ZrPtSi in Pnma | PBE | unit-cell parameter a: 6.642 Å | lattice constant b: 3.925 Å | cell length c: 7.603 Å; vs observed: a = 6.597, b = 3.902, c = 7.539 Å (quoted from experiment, on the paper's own axes)
MgZn2-type BaMg2 | LDA | unit-cell parameter a: 6.452 Å | cell length c: 10.28 Å | mass density: 3.331 g cm⁻³ | average nearest-neighbor distance: 3.323 Å | min. internuclear distance: 3.141 Å; vs observed: a = 6.679, c = 10.613 Å (diffraction)
C40 TaSi2 | PBE | unit-cell parameter a: 4.811 Å | cell length c: 6.602 Å | mass density: 8.925 g cm⁻³ | average nearest-neighbor distance: 2.586 Å | min. internuclear distance: 2.569 Å; vs observed: a = 4.773, c = 6.552 Å (CrSi2 type), density = 9.14 g/cm³ (hexagonal, theoretical density)
AlB2-type HfB2 in P6/mmm, no. 191, substitutional aluminum impurity at the boron site, doped at 1 in 16, biaxially strained by +1.6% in the (0001) plane | PBEsol | unit-cell parameter a: 3.176 Å | cell length c: 3.486 Å | average nearest-neighbor distance at the 3-coordinate dopant site: 1.982 Å | volumetric strain based on volume per atom: 1.869 %
3C-SiC, substitutional nitrogen impurity at the carbon site, doped with 12.5% nitrogen | PBEsol | unit-cell parameter a: 4.338 Å | average nearest-neighbor distance at the 4-coordinate dopant site: 1.916 Å | volumetric strain based on volume per atom: -1.470 %
TaNb3As2P2 in Cm, no. 8, substitutional sulfur impurity at the phosphorus site (next to 6 Nb), doped with 25% sulfur | PBEsol | unit-cell parameter a: 11.95 Å | lattice constant b: 3.346 Å | cell length c: 6.789 Å | average nearest-neighbor distance at the 6-coordinate dopant site: 2.525 Å | volumetric strain based on volume per atom: -0.328 %
ordered In0.5Al0.5As in R3m, no. 160, substitutional tin impurity at the arsenic site (next to 1 Al and 3 In), doped with 12.5% tin | r2SCAN | unit-cell parameter a: 4.166 Å | cell length c: 21.01 Å | average nearest-neighbor distance at the 4-coordinate dopant site: 2.674 Å | volumetric strain based on volume per atom: 2.975 %
Cd3ZnSe2Te2 in P3m1, no. 156, substitutional aluminum impurity at the zinc site, 1-in-4 replacement | r2SCAN | unit-cell parameter a: 4.430 Å | cell length c: 14.48 Å | average nearest-neighbor distance at the 4-coordinate dopant site: 2.516 Å | volumetric strain based on volume per atom: 1.260 %
ZnIn2S4 in P63mc, no. 186, substitutional gallium impurity at the zinc site, 1-in-6 replacement | r2SCAN+D3(BJ) | unit-cell parameter a: 3.874 Å | cell length c: 24.68 Å | average nearest-neighbor distance at the 4-coordinate dopant site: 2.312 Å | volumetric strain based on volume per atom: 1.015 %
TaNb2N3 in P-6m2, no. 187, substitutional carbon impurity at the nitrogen site (next to 6 Nb), 1-in-12 replacement | PBEsol | unit-cell parameter a: 2.938 Å | cell length c: 8.574 Å | average nearest-neighbor distance at the 6-coordinate dopant site: 2.214 Å | volumetric strain based on volume per atom: 0.348 %
montroydite (HgO) in Pnma, Cl substituting for O, 1 in 16 | PBE+D3(BJ) | unit-cell parameter a: 6.830 Å | lattice constant b: 5.613 Å | cell length c: 3.704 Å | average nearest-neighbor distance at the 2-coordinate dopant site: 2.461 Å | volumetric strain based on volume per atom: 3.223 %
HfZr2TiO8 in C222, no. 21, substitutional nitrogen impurity at the oxygen site (next to 1 Hf and 2 Zr), doped with 12.5% nitrogen | r2SCAN | unit-cell parameter a: 5.613 Å | lattice constant b: 10.40 Å | cell length c: 5.638 Å | average nearest-neighbor distance at the 3-coordinate dopant site: 2.133 Å | volumetric strain based on volume per atom: 1.601 %
FeB-type TiSi in Pnma, Mg substituting for Ti, 12.5% Mg | LDA | unit-cell parameter a: 6.524 Å | lattice constant b: 3.591 Å | cell length c: 4.962 Å | average nearest-neighbor distance at the 7-coordinate dopant site: 2.652 Å | volumetric strain based on volume per atom: 2.252 %
L12 PdPt3 | PBE | unit-cell parameter a: 3.958 Å | mass density: 18.52 g cm⁻³ | average nearest-neighbor distance: 2.799 Å | min. internuclear distance: 2.799 Å
MoVS3Se in P3m1, no. 156 | PBE+D3(BJ) | unit-cell parameter a: 3.177 Å | cell length c: 12.05 Å
ordered Ga0.5Al0.5N in Cm, no. 8 | PBE | unit-cell parameter a: 11.65 Å | lattice constant b: 3.173 Å | cell length c: 7.522 Å
Be2LaYO5 in Cc, no. 9 | PBEsol | unit-cell parameter a: 7.402 Å | lattice constant b: 7.192 Å | cell length c: 7.242 Å | mass density: 5.613 g cm⁻³ | average nearest-neighbor distance: 1.774 Å | cell angle beta (conventional cell): 90.25 degrees
SnSiO4 in C2221 | PBEsol | unit-cell parameter a: 7.208 Å | lattice constant b: 7.238 Å | cell length c: 7.476 Å | mass density: 3.590 g cm⁻³ | average nearest-neighbor distance: 1.688 Å | min. internuclear distance: 1.636 Å
ordered MoS1.75Se0.25 in P3m1, no. 156, substitutional antimony impurity at the molybdenum site (site 3 of 4), 1-in-16 replacement | PBE+D3(BJ) | unit-cell parameter a: 3.182 Å | cell length c: 24.42 Å | average nearest-neighbor distance at the 6-coordinate dopant site: 2.647 Å | volumetric strain based on volume per atom: 1.424 %
MoAlB in C2/c, no. 15, substitutional zinc impurity at the aluminum site, 1-in-10 replacement | PBEsol | unit-cell parameter a: 3.184 Å | lattice constant b: 13.99 Å | cell length c: 3.088 Å | ⟨dNN⟩ at the dopant site: 2.320 Å | volumetric strain based on volume per atom: -0.181 %
TiAl3C3 in P63/mmc, As substituting for C (3-fold site), 1 in 18 | PBE | unit-cell parameter a: 3.346 Å | cell length c: 16.53 Å | average nearest-neighbor distance at the 3-coordinate dopant site: 2.425 Å | volumetric strain based on volume per atom: 3.357 %
Ga2Al2SnO8 in C2/m, Cl substituting for O (site 2 of 4), 2.5% Cl | r2SCAN | unit-cell parameter a: 12.03 Å | lattice constant b: 3.074 Å | cell length c: 9.482 Å | average nearest-neighbor distance at the 3-coordinate dopant site: 2.412 Å | volumetric strain based on volume per atom: 2.898 %
ordered Cd0.5Zn0.5O in P3m1, no. 156, substitutional copper impurity at the zinc site, biaxially strained by -0.75% in the ordered crystal's own (0001) plane, 1 out of 9 | PBEsol | unit-cell parameter a: 3.354 Å | cell length c: 5.664 Å | average nearest-neighbor distance at the 4-coordinate dopant site: 1.994 Å | volumetric strain based on volume per atom: -0.243 %
HfZrO3Te, sheet | PBEsol | unit-cell parameter a: 3.212 Å | lattice constant b: 3.980 Å | vertical distance between the top and bottom atoms: 5.712 Å
Ca2SnO4 in Pbam, no. 55 | PBEsol | unit-cell parameter a: 5.737 Å | lattice constant b: 9.668 Å | cell length c: 3.264 Å | mass density: 4.821 g cm⁻³ | average nearest-neighbor distance: 2.154 Å | min. internuclear distance: 2.032 Å; vs observed: a = 5.75, b = 9.699, c = 3.266 Å (orthorhombic Pb2PtO4-type, powder XRD, on the paper's own axes)
beta-GaS | PBE+D3(BJ) | unit-cell parameter a: 3.593 Å | cell length c: 15.44 Å | mass density: 3.917 g cm⁻³ | average nearest-neighbor distance: 2.342 Å | avg. interlayer spacing: 7.722 Å; vs observed: a = 3.59 Å, density = 3.86 g/cm³ (hexagonal (lamellar))
TiPBr in Pmmn | PBE+D3(BJ) | unit-cell parameter a: 3.508 Å | lattice constant b: 4.837 Å | cell length c: 7.565 Å
Zr2N in P42/mnm, no. 136, substitutional hafnium impurity at the zirconium site, 1-in-16 replacement | r2SCAN | unit-cell parameter a: 5.409 Å | cell length c: 3.301 Å | average nearest-neighbor distance at the 3-coordinate dopant site: 2.232 Å | volumetric strain based on volume per atom: -0.352 %
CuGaSSe in Cc, no. 9, substitutional iodine impurity at the sulfur site, biaxial ε∥ = +0.75% on (001) ≡ {001}_tet, doping level 1/8 | PBE | unit-cell parameter a: 7.865 Å | lattice constant b: 7.868 Å | cell length c: 6.823 Å | average nearest-neighbor distance at the 4-coordinate dopant site: 2.768 Å | volumetric strain based on volume per atom: 3.355 %
Ti4CrFe2Ni in R3m, no. 160 | PBE | unit-cell parameter a: 4.227 Å | cell length c: 20.57 Å | mass density: 6.479 g cm⁻³ | average nearest-neighbor distance: 2.543 Å | min. internuclear distance: 2.498 Å
W2Mo2S7Te in P3m1, no. 156, substitutional scandium impurity at the tungsten site (next to 6 S), 1-in-6 replacement | PBE+D3(BJ) | unit-cell parameter a: 3.232 Å | cell length c: 24.33 Å | average nearest-neighbor distance at the 6-coordinate dopant site: 2.522 Å | volumetric strain based on volume per atom: 1.461 %
Fe3CoPtNi in P4mm, no. 99 | PBEsol | unit-cell parameter a: 2.642 Å | cell length c: 10.12 Å